DFT results

Mg2Cu in P6222; DFT (r2SCAN); density 3.50 g/cm³; energy relative to the most stable decomposition products -32 meV per atom; cohesive energy 2.53 eV atom⁻¹; electronic DOS g(EF) 0.32 per eV per atom
Ag3SbSe4 in I-42m, (110) surface; r2SCAN+rVV10; E_surf 0.40 J m-2
ordered ThTe₁.₅Se₀.₅ in P2₁/m; r2SCAN+rVV10; bulk elastic modulus 76 GPa
N3 Ta1 Zn2 in Cmc2₁; the study of doping limits (r2SCAN+rVV10, against HSE06's band edges); p-type Fermi-level pinning energy above the valence-band maximum 1.22 eV; EC − EF at the n-type doping limit 0.29 eV; max(n-type doping limit below CBM, p-type doping limit above VBM) 1.22 eV
perovskite SrSnO₃ in Pnma, ion: Cu, by: interstitial, directions: 1; r2SCAN (on a learned potential's structures, which DFT didn't relax again where its forces were small, with any size correction from that potential's own relaxations); interstitial Cu migration barrier along the lowest-energy path 0.94 eV
chalcopyrite ZnSnP₂; a learned potential, on slabs that it relaxed and DFT didn't; average surface energy of the equilibrium crystal shape from slabs relaxed with a machine-learned potential rather than DFT 1.02 J m-2; area fraction of the dominant facet family in the Wulff shape (MLIP-relaxed slabs, no DFT relaxation) 27 %; Wulff shape flatness (MLIP-relaxed slabs, no DFT relaxation) 1; Wulff shape elongation (MLIP-relaxed slabs, no DFT relaxation) 1.02; equilibrium morphology sphericity (slabs optimised by ML potential, not by DFT) 0.97
Fe1 Mo20 Si42 in P2; DFT (r2SCAN); magnetization M 0.00 μ_B/atom
Ga1 Li13 Nb14 O28 in P3̄; DFT (r2SCAN); shear modulus μ 97 GPa; Young's modulus of elasticity 241 GPa
SiC in Aem2; hybrid DFT (HSE06); magnetization M 0.00 μ_B/atom
Co1 Se4 Zn3 in I4̄2m; DFT (r2SCAN); magnetization M 0.00 μ_B/atom
As3 B1 N1 in P1, neutral point defect V_N, N-rich; DFT (r2SCAN); formation energy E_f 7.72 eV
Bi8 Ca1 K3 Ni6 Sc6 Se3 Y3 in P3m1; r2SCAN+rVV10; density 6.25 g/cm³; energy relative to the most stable decomposition products 62 meV per atom; cohesive energy 4.35 eV atom⁻¹; electronic DOS g(EF) 0.14 per eV per atom
ordered CdSe₀.₈S₀.₂ in P3m1, point defect Agᵢ; r2SCAN+rVV10 (remark: may include the filling of a band); binding energy of a single interstitial Ag atom -1.66 eV
Na2RuNbO6 in Imma; DFT (r2SCAN); shear modulus μ 77 GPa; Young's modulus of elasticity 190 GPa
Eu3 Ga1 O1(101) slab in P4/mbm; DFT (r2SCAN); E_surf 0.77 J m-2
rhombohedral BaTiO₃; hybrid DFT (HSE06); ΔEf -3.23 eV atom⁻¹ [experiment: BaTiO3 (P4mm): formation enthalpy = -1659.8 kJ/mol (298 K)]
Al1 N2 Nb1(101̄0) slab in P6₃mc; DFT (r2SCAN); work function 3.16 eV
Rh2 Te1 Zn1 in R3̄m; DFT (r2SCAN); ΔEf -0.32 eV atom⁻¹
Gd1 H3 Lu2 O3 in Pnma; an estimate of Ce³⁺'s light (PBEsol ΔSCF and a learned potential's force constants, scaled to measurement); estimated Ce³⁺ 5d–4f photoluminescence (PL) energy 2.20 eV
Cu12Cd6Sn5MoTe17Se6Br in P1; r2SCAN+rVV10; density 6.00 g/cm³; energy relative to the most stable decomposition products 88 meV per atom; cohesive energy 3.19 eV atom⁻¹
Al3 Ba2 O6 in I4̄3m; DFT (r2SCAN); density 3.42 g/cm³; energy relative to the most stable decomposition products -4 meV per atom; cohesive energy 6.09 eV atom⁻¹
Cu3 Hf2 Na1 O6 in C2/m; optB86b-vdW; ΔEf -2.22 eV atom⁻¹
Ca2TeSe in P63/mmc; r2SCAN+rVV10; density 4.12 g/cm³; energy relative to the most stable decomposition products 34 meV per atom; cohesive energy 4.51 eV atom⁻¹
Cr3 Nb9 S16 in C2/m; hybrid DFT (HSE06); theoretical band gap 0.00 eV